DFT results

crystal & space group & system & theory & remark & result & experimental value \\
\hline
barium cadmium arsenide (BaCd2As2) & I4/mmm & - & r2SCAN+rVV10 & - & calculated bandgap energy 0.22 eV & BaCd2As2 (P-3m1): band gap = 0.73 eV (powder, photoluminescence) \\
nickel cobalt oxide (Ni3CoO4) & Cmmm & - & r2SCAN+U & - & largest local moment 2.58 μ_B; saturation magnetization 0.16 T; FM stabilisation energy against the most favourable competing order -98 meV per magnetic atom & - \\
samarium magnesium silicide (SmMgSi) & Pnma & - & r2SCAN & - & volume 22.5 Å^3/atom & - \\
cesium zirconium tin telluride (Cs2ZrSnTe4) & Pbcm & (100) surface plane & the study of adsorption in HSE06+D4 (starting from r2SCAN+rVV10's structures) & - & CO adsorption energy (HSE06+D4) -0.25 eV & - \\
Cr3B2 & P4/mbm & - & r2SCAN & - & enthalpy of formation -0.31 eV per atom & - \\
Nb3W2Si3C(130) surface & C2/m & - & r2SCAN+rVV10 & - & WF 4.56 eV & - \\
Pr7O8Te2 & P-4m2 & - & HSE06 & 4f levels left out & calculated bandgap energy 0.00 eV & - \\
zirconium gallium carbide (Zr4GaC3) & P63/mmc & - & r2SCAN & - & volume 15.1 Å^3/atom & - \\
Sc-Ti-Ni compound ScTi3Ni12 & Im-3m & - & r2SCAN & - & volume 11.6 Å^3/atom & - \\
Ti-Pt-Zn compound Ti5PtZn2 & P-4m2 & - & r2SCAN & - & theoretical density 7.54 g/cm3; decomposition energy ΔEd (compound minus competing phases) 114 meV atom⁻¹; cohesive energy of the solid 4.37 eV per atom; total DOS at the Fermi energy 0.75 per eV per atom & - \\
Fe-Co compound Fe2Co & P4/mmm & - & r2SCAN & - & modulus of rigidity (G) 102 GPa; modulus of elasticity in tension 260 GPa & - \\
rubidium gadolinium scandium oxide (Rb5Gd2Sc3O10) & Cmcm & - & r2SCAN+U ΔSCF, scaled to measurement & - & estimated lowest 4f→5d absorption energy of Ce³⁺ 2.06 eV & - \\
zirconium tin ruthenium oxide (Zr23Sn8RuO64) & P-42m & - & r2SCAN & - & theoretical density 6.46 g/cm3; decomposition energy ΔEd (compound minus competing phases) 67 meV atom⁻¹; cohesive energy of the solid 6.70 eV per atom & - \\
NaSc8TaW3C9F6 & Cm & - & r2SCAN & - & magnetization M 0.00 μB per atom & - \\
zinc nickel oxide (ZnNiO3) & R-3 & - & HSE06 & - & calculated bandgap energy 2.59 eV & - \\
lutetium copper selenide (LuCuSe2) & C2/m & - & HSE06 & - & calculated Eg (direct) 2.14 eV & - \\
half-Heusler HfPdSn & - & - & HSE06 & - & calculated bandgap energy 0.58 eV & - \\
Ti4Au2SiC2 & P63/mmc & - & PBEsol & - & theoretical density 8.70 g/cm3; decomposition energy ΔEd (compound minus competing phases) 33 meV atom⁻¹; total DOS at the Fermi energy 0.39 per eV per atom & - \\
ZnP2 & Pna21 & - & derived from a search for surface states (r2SCAN) & - & semi-local surface gap normalised to the bulk value, Eg,surf/Eg,bulk 100 % & - \\
Sr9Lu3ScGa2O18 & P-3c1 & - & HSE06 & - & calculated band gap including spin-orbit coupling 5.19 eV & - \\
W-Re-Ga compound W13Re12Ga4 & I-43m & without spin polarization & r2SCAN & - & enthalpy of formation 0.14 eV per atom & - \\
lanthanum bismuth sulfide (LaBi3S6) & P21/m & - & r2SCAN+rVV10 & - & modulus of rigidity (G) 20 GPa; modulus of elasticity in tension 53 GPa & - \\
Hf-Zr-Os-Tl compound Hf3Zr3Os4Tl3 & I4mm & - & r2SCAN & the magnetic order is undecided & magnetization M 0.00 μB per atom & - \\
yttrium beryllium oxide (Y4Be3O9) & R3 & - & HSE06 & - & calculated bandgap energy 5.79 eV & - \\